DFT results

With LDA, we obtain for barium copper sulfide fluoride (BaCuSF) [P4/nmm, No. 129] (on the lattice of BaCuSeF) an electron band mass of 0.46 mₑ. Calculations on a 2D slab of PdTaNbS₆ with PBE yield a lattice parameter a of 3.282 Å, a b of 18.28 Å, a ⟨d_NN⟩ of 2.414 Å and a thickness t measured between outermost atomic centres of 3.659 Å. With SevenNet-0 (machine-learned potential), we obtain for PbBi [P4/mmm, No. 123] (on the lattice of NaBi) an elastic modulus C44 of 10.55 GPa, a Voigt-Reuss-Hill Poisson ratio ν_VRH of 0.455, a polycrystalline P-wave velocity of 2.564 km s⁻¹, an isotropic aggregate V_S of 0.736 km s⁻¹ and a Debye temperature Θ_D from the average sound velocity of 81.22 K. With LDA, we obtain for Cu3Sn [Pmmn] a density of states N(E) averaged over approximately E_F ± 0.2 eV of 0.285 states/eV per atom. With PBEsol, we obtain for Zn2HgSeTe2 [I-4m2] a mass density of 6.565 g/cm^3, a ⟨d_NN⟩ of 2.590 Å, a lattice parameter a of 4.301 Å, a unit cell dimension c of 18.20 Å and a ⟨d_NN⟩ (Zn site, 4-fold coordination) of 2.562 Å. Calculations on SrFeCO₂ [P4/mmm, No. 123] (spins alternating (110) planes) with PBE yield a mass density of 5.246 g/cm^3 and a ⟨d_NN⟩ of 2.077 Å. Calculations on D022 tantalum trialuminide [I4/mmm, No. 139] with optB88-vdW yield a cell volume per atom of 16.1 Å^3/atom. As measured, it has a volume of 15.75 Å³/atom (293 K, diffraction). With PET-OMAD-S (machine-learned potential), we obtain for GaAl₂ [I4/mmm, No. 139] (at 7.5 GPa) (remark: without LO-TO splitting) a highest Γ-point phonon frequency of 327 cm-1. With GLLB-SC, we obtain for WMoS₂Se₂ [P3m1, No. 156] a harmonic mean of the directional hole effective masses of 0.778 mₑ. With GFN1-xTB (tight binding), we obtain for SnSi₅Ge₆ [Pmm2, No. 25] (remark: without LO-TO splitting) a highest Γ-point phonon frequency of 346 cm-1. With PBEsol, we obtain for MnAsO₃ [R3m, No. 160] a mass density of 4.728 g/cm^3, a ⟨d_NN⟩ of 1.874 Å, a lattice parameter a of 5.469 Å, a unit cell dimension c of 7.235 Å and a ⟨d_NN⟩ (Mn site, 6-fold coordination) of 2.008 Å. Calculations on HfSSe [P3̄m1, No. 164] (P-3m1 order with 38% unlike pairs) with r2SCAN (remark: doubtful: it includes the strain energy of another functional's geometry) yield a total energy with respect to the P3m1 configuration with 25% unlike-atom pairs of 0.077 meV per atom. Calculations on a sheet of NbPt2Se3S3 with LDA (VWN) yield an electronic DOS g(E_F) of 0.351 states/eV per atom. Calculations on ThIr₂Si₂ [P4/nmm, No. 129] with PBEsol yield a wavenumber of the lowest-lying optical phonon at the Brillouin zone centre (negative if imaginary) of 79.22 cm-1. Calculations on InAl₃ [P6̄m2, No. 187] with LDA (remark: without LO-TO splitting) yield a highest Γ-point phonon frequency of 295 cm-1. With EAM (force field), we obtain for Pd₂Fe₃ [I4/mmm, No. 139] (remark: without LO-TO splitting) a highest Γ-point phonon frequency of 270 cm-1. Calculations on dicalcium lead tetraoxide (Ca₂PbO₄) [Pbam, No. 55] with RPBE yield a cell volume per atom of 15.0 Å^3/atom. In experiments on Ca2PbO4 (Pbam), the volume is 13.73 Å³/atom (diffraction). With revPBE, we obtain for Fe₄Co₃Pt [P4/mmm, No. 123] a net spin moment of 2.15 μ_B/atom. Calculations on NiCuAl4 [P4/mmm] with PBE yield a density of states N(E) averaged over approximately E_F ± 0.2 eV of 0.344 states/eV per atom. With PBE, we obtain for SiPb [P6₃mc, No. 186] (remark: doubtful) a density of states N(E) averaged over approximately E_F ± 0.2 eV of 0.075 states/eV per atom. With PBE, we obtain for hafnium(IV) selenide (HfSe₂) [P4₂/nmc, No. 137] (at 1.5 GPa) a cell volume per atom of 23.5 Å^3/atom. With rev-vdW-DF2, we obtain for Mg₂CdSn₅Se₈ [Pm, No. 6] (+0.8% biaxial strain in the (001) plane) a cell volume per atom of 28.0 Å^3/atom. With PBE, we obtain for CoPt₂Si₆ [P3̄m1, No. 164] a density of states N(E) averaged over approximately E_F ± 0.2 eV of 0.179 states/eV per atom. With revPBE, we obtain for SiO2 [P6222] (-1.5% biaxial strain in the (10-10) plane) a calculated energy band gap of 5.94 eV. As measured, unstrained SiO2 (quartz, P3121) has a band gap of 9.0 eV (approximate).